| Crystal | Symmetry | Case | Theory | Remark | Result | lab value |
|---|---|---|---|---|---|---|
| BaNiF6 | R-3m | - | SevenNet-0+D3(BJ) (machine-learned potential) | - | cell volume per atom 13.8 Å^3/atom | - |
| rhombohedral Ga3Al2As2Sb3 | No. 160 | - | DFT-r2SCAN | - | average electron effective mass 0.08 m_e | - |
| InGa5PSb5 | P3m1 | - | DFT-r2SCAN | - | cell volume per atom 28.4 Å^3/atom | - |
| Hf2ZrS2Se4 | C2/m | - | rev-vdW-DF2 | - | cell volume per atom 24.3 Å^3/atom | - |
| trigonal MoTaNbC3 | No. 164 | - | PET-OMat-S (machine-learned potential) | - | shear modulus (VRH average) 165.9 GPa; modulus of elasticity (Hill average) 421.4 GPa; elastic stiffness c11 511.8 GPa; elastic stiffness c12 189.4 GPa; elastic stiffness c13 217.8 GPa; elastic stiffness c33 473.8 GPa | - |
| tetragonal BeCdSn2As4 | No. 82 | - | DFT (LDA) | doubtful: the gap is so narrow that the bands may be crossed or inverted | calculated band gap Eg 0.12 eV | - |
| tetragonal La3ZnN | No. 123 | - | DFT-r2SCAN | - | unit cell dimension a 3.846 Å; c-axis length 8.284 Å; volumetric mass density 6.722 g/cc; average nearest-neighbor distance 2.629 Å | - |
| rhombohedral Sr2Rh3Zn | No. 166 | - | HSEsol | - | electronic density of states near the Fermi level (within about 0.2 eV) 0.336 states/eV per atom | - |
| monoclinic NaY2AgSe4 | No. 10 | -2% strain applied along the [010] axis | DFT-r2SCAN | without LO-TO splitting | highest phonon wavenumber at q = 0 (without LO–TO splitting) 223 cm⁻¹ | - |
| tetragonal BaCrNiAs2 | No. 119 | pressure: 16 GPa | optPBE-vdW | - | electronic density of states near the Fermi level (within about 0.2 eV) 0.504 states/eV per atom; spin polarisation of the electronic states near the Fermi level 26.30 %; maximum spin magnetic moment on a single atom 1.945 Bohr magnetons | - |
| cubic NbW | No. 227 | - | optPBE-vdW | - | cell volume per atom 17.0 Å^3/atom | - |
| trigonal InGeO3 | No. 162 | - | DFT-r2SCAN | - | calculated band gap Eg 1.92 eV | - |
| orthorhombic Ag3TaSe2Te2 | No. 35 | - | GW (G₀W₀@r²SCAN) | - | calculated smallest direct gap 2.850 eV | - |
| tetragonal Mg3Y2Lu | No. 123 | - | optB88-vdW | - | electronic density of states near the Fermi level (within about 0.2 eV) 1.244 states/eV per atom | - |
| hexagonal platinum | No. 194 | - | DFT-PBEsol | - | longitudinal acoustic velocity (polycrystalline average) 4.174 km s⁻¹; transverse elastic wave velocity in the polycrystal 1.740 km s⁻¹; θD from elastic constants 237.3 K | Pt (Fm-3m): transverse speed of sound = 1730 m/s (293 K), Debye temperature = 225 K (average value); Pt (phase not stated): longitudinal speed of sound = 3.96 km/s (293 K, isotropic solid) |
| SrSn4Se2S3 | Imm2 | - | DFT-r2SCAN | doubtful: the cell and its end members may not have kept one structure | mixing energy relative to SrSn4Se5 and SrSn4S5 in the Immm structure 5.459 meV per atom | - |
| trigonal Sr2CN2F2 | No. 164 | - | DFT-PBEsol | doubtful: two programs disagree under PBEsol | lattice thermal conductivity at 300 K, averaged over x, y and z 5.498 W/m·K; κL along the c axis at 300 K 3.966 W/m·K; average lattice thermal conductivity of the isotopically pure crystal at 300 K 5.507 W/m·K | - |
| monoclinic CoPtAl2 | No. 4 | - | DFT-PBEsol | - | magnetization M 0.15 μ_B/atom | - |
| tetragonal CuTaGe | No. 139 | - | r²SCAN+SOC | - | calculated band gap Eg 0.00 eV | - |
| scheelite-type YAsO4 | I41/a | - | DFT-PBEsol | - | average electron effective mass 0.48 m_e | - |
| rhombohedral PbHgSe2 | No. 160 | - | rVV10 | - | cell volume per atom 33.8 Å^3/atom | - |
| tetragonal sodium metaniobate | No. 99 | - | DFT-HSE06 | - | formation energy per atom -2.57 eV per atom | NaNbO3 (Pbcm): formation enthalpy = -1315.9 kJ/mol (298 K) |
| Li2ZnSiS2Se2 | C2 | - | DD-RSH-CAM | - | calculated band gap Eg 3.99 eV | - |
| trigonal Rb2AgRhH6 | No. 164 | -4.5% (0001) biaxial strain, out-of-plane dimension fixed | DFT-PBEsol | without LO-TO splitting | highest phonon wavenumber at q = 0 (without LO–TO splitting) 1838 cm⁻¹ | - |
| tetragonal ZrAl2Si | No. 119 | - | DFT-PBEsol | - | (ρλ)_ab 27.86 10⁻¹⁶ Ω m²; ρλ product along [001] 41.93 10⁻¹⁶ Ω m² | - |
| orthorhombic SrMgZn2F8 | No. 65 | ε_biax = +0.8% in the (001) plane | DFT-r2SCAN | - | calculated smallest direct gap 5.630 eV | - |
| monoclinic MgZnCd2S2Se2 | No. 6 | - | DFT-HSE06 | - | longitudinal acoustic velocity (polycrystalline average) 4.334 km s⁻¹; transverse elastic wave velocity in the polycrystal 2.138 km s⁻¹; θD from elastic constants 244.4 K | - |
| cubic mercury(II) telluride | No. 216 | - | DFT-r2SCAN | - | unit cell dimension a 6.574 Å; volumetric mass density 7.671 g/cc; average nearest-neighbor distance 2.847 Å; shortest Hg–neighbor distance in the first coordination shell 2.847 Å; first-shell Hg bond distance (max.) 2.847 Å | a = 6.463 Å (zincblende, 300 K), density = 8.12 g/cm³ (zincblende, 300 K) |
| RuSn4P4 | P1 | - | DFT-HSE06 | - | cell volume per atom 21.8 Å^3/atom | - |
| tetragonal ordered Cd0.6Mg0.4S | No. 119 | - | PET-OMAD-S (machine-learned potential) | - | cell volume per atom 23.8 Å^3/atom | - |
| rhombohedral gallium monosulfide | No. 166 | - | HSE06+D3(BJ) | - | calculated smallest direct gap 2.634 eV | GaS (3-layer polytype, R-3m): band gap = 2.55 eV (film, room-temperature photoluminescence) |
| rhombohedral Mg2SCl2 | No. 166 | - | rev-vdW-DF2 | - | shear modulus (VRH average) 18.40 GPa; modulus of elasticity (Hill average) 45.99 GPa; elastic stiffness c11 95.86 GPa; elastic stiffness c12 23.89 GPa; elastic stiffness c13 10.14 GPa | - |